{"formula": "Mg3ZnSi2O8", "sg": "Pmc2_1", "xc": "SevenNet-l3i5 (machine-learned potential)", "remark": "without LO-TO splitting", "highest optical phonon frequency at Γ [cm⁻¹]": 940}
{"formula": "Zr3GeO8", "sg": "P2/m", "case": "lattice fixed to that of Sn3GeO8", "xc": "MACE-MPA-0 (machine-learned potential)", "incompressibility [GPa]": 234}
{"formula": "Zr2GeO6", "sg": "P-3m1", "xc": "DFT (PBE)", "lowest Γ-point phonon frequency excluding acoustic modes (imaginary reported as negative) [cm⁻¹]": -50.10}
{"formula": "In2AlAs3", "sg": "P3m1", "xc": "r2SCAN meta-GGA", "calculated VBM–CBM gap [eV]": 0.50}
{"formula": "β-Li2SO4", "sg": "P2_1/c", "case": "uniaxial [010] strain of -1.5%", "xc": "r2SCAN+D3(BJ)", "calculated direct gap Eg,dir [eV]": 7.099}
{"formula": "RuCoGeSi", "sg": "P4mm", "xc": "SevenNet-0 (machine-learned potential)", "E_f [eV per atom]": -0.33}
{"formula": "SnBiBr", "sg": "P3m1", "case": "pressure: 1 GPa", "xc": "DFT-LDA", "electronic DOS in a window of about ±0.2 eV centered on the Fermi energy [states/eV per atom]": 0.418, "⟨vF⟩ [10⁵ m/s]": 8.143}
{"formula": "Sc5Al2N7", "sg": "R-3m", "xc": "WC", "remark": "doubtful: the gap is so narrow that the bands may be inverted", "directionally averaged hole effective mass (harmonic mean) [mₑ]": 0.420}
{"formula": "TiSiO4", "sg": "P2", "xc": "MACE-MPA-0+D3(BJ) (machine-learned potential)", "E_f [eV per atom]": -3.04}
{"formula": "RbLiTa2O6", "sg": "Amm2", "case": "lattice fixed to that of KLiTa2O6", "xc": "HSE06@PBE", "calculated direct gap Eg,dir [eV]": 4.605}
{"formula": "Co2IrPd2Si5", "sg": "P4mm", "xc": "DFT-LDA", "remark": "doubtful: it includes the strain energy of another functional's geometry", "E_f [eV per atom]": -0.44}
{"formula": "Sn3Sb2", "sg": "Pn-3m", "case": "(001) plane strained biaxially by -1%", "xc": "DFT (PBE)", "remark": "doubtful: the k-mesh, or the interpolation on it, may be too coarse", "electronic DOS in a window of about ±0.2 eV centered on the Fermi energy [states/eV per atom]": 0.330}
{"formula": "ordered Sn0.125Ge0.125Si0.75", "sg": "R3m", "xc": "HSE06 hybrid DFT", "calculated VBM–CBM gap [eV]": 0.84}
{"formula": "CoPdFe", "sg": "P-3m1", "xc": "LDA (VWN)", "electronic DOS in a window of about ±0.2 eV centered on the Fermi energy [states/eV per atom]": 0.975, "spin polarization P close to the Fermi level [%]": -59.45, "largest single-site spin moment (m_max) [μ_B]": 2.797}
{"formula": "ZrWC2", "sg": "R-3m", "xc": "RPBE", "remark": "doubtful: it includes the strain energy of another functional's geometry", "E_f [eV per atom]": -0.48}
{"formula": "K3TaNb2O9", "sg": "Cm", "case": "(100) plane strained biaxially by +2%", "xc": "DFT (PBEsol)", "distance from oxygen to the furthest atom in its first coordination sphere [Å]": 2.181, "out-of-plane strain ε⊥ for the (100) orientation [%]": -1.460}
{"formula": "Ti2V2Mn2FeCo", "sg": "P4mm", "case": "uniaxial [001] strain of +2%", "xc": "DFT (PBEsol)", "magnetic moment [μB per atom]": 0.08}
{"formula": "Mo4AlS8", "sg": "F-43m", "case": "(001) plane strained biaxially by +1.5%, remaining dimensions unchanged", "xc": "MACE-MPA-0 (machine-learned potential)", "total energy per atom referenced to zero strain [meV per atom]": 5.657, "mean in-plane stress σ∥ (positive = tensile) [GPa]": 3.205}
{"formula": "Bi2SbTe3", "sg": "P-3m1", "xc": "DFT (PBEsol)", "incompressibility [GPa]": 50}
{"formula": "NbTa2", "sg": "P-3m1", "xc": "PET-OMat-S (machine-learned potential)", "E_f [eV per atom]": 0.00}
{"formula": "Ti3Hf3Al2C4", "sg": "P-3m1", "case": "lattice fixed to that of Ti3Nb3Al2C4", "xc": "DFT (PBEsol)", "calculated VBM–CBM gap [eV]": 0.00}
{"formula": "Sr3HfMn2O9", "sg": "P4mm", "case": "(001) plane strained biaxially by -1.5%", "xc": "r2SCAN+rVV10", "magnetic moment [μB per atom]": 0.01}
{"formula": "Ta2CN", "sg": "P-6m2", "case": "+2.4% uniaxial strain along [0001], other dimensions held", "xc": "DFT (PBEsol)", "calculated VBM–CBM gap [eV]": 0.00}
{"formula": "WTeO6", "sg": "P2_1/c", "xc": "DFT (PBE)", "atomic volume [Å³/atom]": 12.9}
{"formula": "In2GaAlO6", "sg": "R3", "xc": "DFT (PBEsol)", "calculated direct gap Eg,dir [eV]": 2.265}
{"formula": "Pt2PdNiSi4", "sg": "Pm", "xc": "MACE-MPA-0 (machine-learned potential)", "incompressibility [GPa]": 169}
{"formula": "BaSrTi2O6", "sg": "P4/mmm", "xc": "DFT (PBEsol)", "atomic volume [Å³/atom]": 12.1}
{"formula": "TlSe-type TlInTe2", "sg": "I4/mcm", "case": "on the lattice of TlInSe2", "xc": "DFT-LDA", "electronic DOS in a window of about ±0.2 eV centered on the Fermi energy [states/eV per atom]": 0.087}
{"formula": "SeS2", "sg": "C2", "xc": "r2SCAN+rVV10", "atomic volume [Å³/atom]": 25.4}
{"formula": "Ta3V3B8", "sg": "Cm", "case": "(001) plane strained biaxially by -2.4%", "xc": "MACE-MPA-0 (machine-learned potential)", "atomic volume [Å³/atom]": 9.3}
{"formula": "La2YLuO6", "sg": "P2_1/c", "case": "(001) plane strained biaxially by +2%", "xc": "DFT (PBE)", "total energy per atom referenced to zero strain [meV per atom]": 8.585, "mean in-plane stress σ∥ (positive = tensile) [GPa]": 4.564}
{"formula": "ordered SnS0.25Se0.75", "sg": "Pm", "case": "lattice fixed to that of Ge4SSe3", "xc": "DFT-LDA", "calculated VBM–CBM gap [eV]": 0.00, "measured": "unstrained SnS0.25Se0.75 (alloy, Pnma): band gap 0.99 eV (77 K)"}